crystal, space group, case, method, volume [Å³/atom], measured
TiAl3-type Pd3In, I4/mmm, -1% biaxial strain in the (110) plane, HSE06, 15.9, -
LaAu2Si2, I4/mmm, -, optPBE-vdW, 20.1, volume 19.15 Å³/atom (diffraction)
LiF, Fm-3m, +1.6% biaxial strain in the (110) plane, r2SCAN, 8.1, unstrained LiF (Fm-3m): volume 8.17 Å³/atom (diffraction)
CuTl2PS2, I-4m2, -, r2SCAN, 24.1, -
FeIr3, P4/mmm, +3.6% biaxial strain in the (110) plane, r2SCAN, 14.5, -
ordered Sc0.5Al0.5N, C2/m, -, r2SCAN, 11.5, -
L12 Ni3Fe, Pm-3m, +1.2% biaxial strain in the (001) plane, HSE06, 11.4, unstrained Ni3Fe (Pm-3m): volume 11.14 Å³/atom (diffraction)
Cs2MoOF5, I4mm, -, PBEsol0, 20.8, -
Ba2AgCuP2, P-6m2, -, HISS, 24.9, -
GaAlNP, P3m1, -, HISS, 14.9, -
LaIrIn2, Cmcm, -, OFR2, 22.8, -
ScPdIn5, P4/mmm, -, optB88-vdW, 23.3, -
TiPb2O6, P-31m, -, LDA, 12.2, -
SrCaSc4O8, F-43m, -, r2SCAN, 13.7, -
Mg6HfO8, Fm-3m, -, r2SCAN+D3(BJ), 10.3, -
NbAl, P6_3/mmc, -, LDA, 16.6, -
BaNi2Si2, C2/m, -, PBEsol, 19.0, BaNi2Si2 (Cmcm): volume 19.70 Å³/atom (diffraction)
Al3NPAs, P3m1, +1% biaxial strain in the (11-20) plane, r2SCAN, 17.8, -
Pb3SrO4, Cmmm, -, MACE-MPA-0 (machine-learned potential), 18.2, -
NaLiCoSnO4, P2/m, -, MACE-MPA-0 (machine-learned potential), 11.3, -
YScInN3, I4mm, -0.8% biaxial strain in the (001) plane, PET-OMat-S (machine-learned potential), 13.1, -
Cr3N, P6_322, -, PET-OMat-S (machine-learned potential), 10.1, -
GeSi5C5Sn, P3m1, +0.8% biaxial strain in the (0001) plane, PBEsol, 12.7, -
AuCuIn2Te4, I-42m, -, HSE06, 31.8, -
Ba4MgS5, R-3m, -, HSE06, 29.4, -
KNaCu2Br4, I222, -, vdW-DF3-opt2, 28.0, -
LaRh2P2, I4/mmm, -, SCAN, 17.7, -
Ti2W5, R-3m, -, PBEsol, 15.6, -
alpha-RuP4, P2_1/c, -, LDA, 15.0, RuP4 (P-1): volume 15.44 Å³/atom (diffraction)
Ta3W, P4/mmm, -, LDA, 16.6, -
Al2Ga2Sb3As, P3m1, -, SevenNet-0 (machine-learned potential), 28.4, -
TaW2VP4, P-6m2, -, PET-OMat-S (machine-learned potential), 14.6, -